Computed values

Crystal; Symmetry; System; Functional; Remark; Result; experimental value
In2AlP2As; P3m1; (11-20) surface, 10.4 Å film; rev-vdW-DF2; -; calculated lowest direct bandgap 1.144 eV; -
hexagonal NbWAlC; P-6m2, No. 187; -; r2SCAN meta-GGA; -; N(E) within ~0.4 eV of E_F 0.429 states/eV per atom; -
rock-salt YSb; -; -; optB88-vdW; -; atomic volume 29.7 A^3/atom; volume = 29.28 Å³/atom (diffraction)
orthorhombic Cs2PtCl3F3; Fmm2, No. 42; -; HSEsol; -; calculated E_gap 3.51 eV; -
L21 MnAu2Al(110) slab; -; film thickness 6.8 Å; GGA-PBE; -; net spin moment 1.05 μB/atom; -
InGaBi2; R-3m; (11-20) surface, 8.5 Å film; r2SCAN meta-GGA; doubtful; N(E) within ~0.2 eV of E_F 0.486 states/eV per atom; -
monoclinic HfSnS2Se2; Cm, No. 8; -; PET-OMAD-S (machine-learned potential); -; formation enthalpy -0.88 eV per atom; -
Al2PAs; R3m; Sn substituting for As, 25% Sn; PBE+D3(BJ); -; calculated HOMO-LUMO energy gap ΔE_HL 0.000 eV; -